{"compound": "Mo2N", "space_group": "#141", "system": "uniaxially strained by +2.4% along [110]", "method": "SCAN", "electronic DOS in a window of about ±0.2 eV centered on the Fermi energy [states/eV per atom]": 0.641, "E_strain [meV per atom]": 7.829, "tension-positive uniaxial stress [GPa]": 8.811}
{"compound": "Ti5Te4", "space_group": "I4/m", "system": "+0.8% biaxial strain in the (100) plane", "method": "r²SCAN", "atomic volume [Å³ per atom]": 21.9, "observed": "unstrained Ti5Te4 (I4/m): volume = 21.65 Å³/atom (diffraction)"}
{"compound": "C6H10Cl4N4Ni", "space_group": "#2", "method": "rVV10", "incompressibility [GPa]": 15}
{"compound": "Sr2MgTe3", "space_group": "P-3m1", "system": "P3m1 order with 33% unlike pairs", "method": "DD-r2SCANH", "calculated band-gap energy [eV]": 2.77}
{"compound": "Ta2Nb2CN", "space_group": "#156", "method": "PBEsol", "atomic volume [Å³ per atom]": 13.5}
{"compound": "Mn2Fe9Co", "space_group": "#187", "system": "uniaxially strained by -3% along [0001]", "method": "PBEsol", "cell parameter a [Å]": 2.450, "c [Å]": 22.46, "mass per unit volume [g/cm^3]": 9.549, "mean distance to the closest neighbouring atom [Å]": 2.339, "d_min(Mn–first shell) [Å]": 2.348, "maximum first-shell Mn–neighbour separation r_max [Å]": 2.450}
{"compound": "In6PSb5", "space_group": "Pmmm", "method": "PBEsol", "electronic DOS in a window of about ±0.4 eV centered on the Fermi energy [states/eV per atom]": 0.531}
{"compound": "MoCo4Al5", "space_group": "#123", "system": "(001) plane strained biaxially by -2.4%", "method": "r2SCAN+SOC", "atomic volume [Å³ per atom]": 11.9}
{"compound": "K2BaMnV2O8", "space_group": "#164", "system": "(11-20) plane strained biaxially by +1%", "method": "PBEsol+DMFT", "largest long-lived d-shell local moment in the paramagnetic state [μB]": 4.776, "largest equal-time local magnetic moment of any d shell [μB]": 4.800}
{"compound": "Sc2V3Cu", "space_group": "#166", "method": "PET-OMat-S (machine-learned potential)", "lowest optical-branch frequency at the BZ center (negative for an imaginary mode) [cm-1]": 64.13}
{"compound": "La2Zn17", "space_group": "R-3m", "method": "PBEsol", "calculated band-gap energy [eV]": 0.00}
{"compound": "NiSnCl6", "space_group": "#148", "method": "SevenNet-0 (machine-learned potential)", "atomic volume [Å³ per atom]": 24.0}
{"compound": "P4SO6", "space_group": "#14", "system": "P = 2 GPa", "method": "r2SCAN+D3(BJ)", "calculated minimum direct energy gap [eV]": 3.430}
{"compound": "HfPd2Se6", "space_group": "#12", "system": "(010) plane strained biaxially by +1%", "method": "rVV10", "atomic volume [Å³ per atom]": 24.3}
{"compound": "NaSrHfBiO6", "space_group": "F-43m", "method": "AM05", "calculated minimum direct energy gap [eV]": 1.578}
{"compound": "Tl3NbO4", "space_group": "#121", "method": "HSE06", "calculated band-gap energy [eV]": 2.45}